DFT results

Within DFT-r2SCAN, Sc₄Si₃ [Pnma] is found to have an atomic volume of 19.1 Å³ per atom.

Within r²SCAN+rVV10, AlF3 [Pm-3m] is found to have an atomic volume of 11.6 Å³ per atom. In experiments on AlF3 (R-3c), the volume is 10.90 Å³/atom (diffraction).

CaZn2P2 [P-3m1] was studied in LAK, where its atomic volume equals 19.6 Å³ per atom. Measurements on it find a volume of 19.31 Å³/atom (diffraction).

NiCr₃O₆ [C2/m] was studied in r²SCAN+U, where its atomic volume equals 10.4 Å³ per atom.

Cs₂PbO₃ [Cmcm] was studied in r²SCAN+rVV10, where its atomic volume equals 22.1 Å³ per atom.

Within r²SCAN+U, Ti₂ReO₆ [P2₁/c] is found to have an atomic volume of 10.6 Å³ per atom.

BaPbZr₂O₆ [Pmc2₁] was studied in DFT-r2SCAN, where its atomic volume equals 14.8 Å³ per atom.

RuO(NO₃)₂ [P-42₁m] was studied in r²SCAN+rVV10, where its atomic volume equals 12.3 Å³ per atom.

Within DFT-PBEsol, TiMo₆Mn [R-3m] is found to have an atomic volume of 14.7 Å³ per atom.

BaGe₂NbN₅ [P2₁2₁2₁] was studied in DFT-r2SCAN, where its atomic volume equals 15.5 Å³ per atom.

VPd₆Tl [Fm-3m] was studied in DFT-r2SCAN, where its atomic volume equals 15.7 Å³ per atom.

Within DFT-r2SCAN, FeHf₂ZrN₅ [Cm] is found to have an atomic volume of 11.8 Å³ per atom.

Within DFT-r2SCAN, BaMnNi₃ZnGaGeAs [P4/nmm] is found to have an atomic volume of 17.3 Å³ per atom.

Within r²SCAN+rVV10, magnesium silicon arsenide (MgSiAs₂) [Pna2₁] is found to have an atomic volume of 23.3 Å³ per atom.

Within DFT-r2SCAN, BaFe₂GeSe₆ [P3₂] is found to have an atomic volume of 26.5 Å³ per atom.

Within DFT-r2SCAN, ZrNb₃Mn₈ [Cm] is found to have an atomic volume of 15.1 Å³ per atom.

Within r²SCAN+rVV10, CaYNTe [R3m] is found to have an atomic volume of 21.5 Å³ per atom.

Within r²SCAN+rVV10, ScVMoO₇ [P2₁/c] is found to have an atomic volume of 14.9 Å³ per atom.

Zn₂MnSnO₆ [Imma] was studied in r²SCAN+U+rVV10, where its atomic volume equals 11.3 Å³ per atom.

Zn₃MoO₆ [Pa-3] was studied in DFT-r2SCAN, where its atomic volume equals 12.1 Å³ per atom.

Si₃PS [C2/m] was studied in r²SCAN+rVV10, where its atomic volume equals 21.0 Å³ per atom.

Within r²SCAN+rVV10, carbon dioxide (CO₂) [Pa-3] is found to have an atomic volume of 13.4 Å³ per atom. Experimentally, it has a volume of 14.82 Å³/atom (150 K, diffraction).

TiWB2 [I41md] was studied in DFT-r2SCAN, where its atomic volume equals 10.2 Å³ per atom.

Eu3Dy2Si3 [P63/mcm] was studied in DFT-r2SCAN, where its atomic volume equals 26.9 Å³ per atom.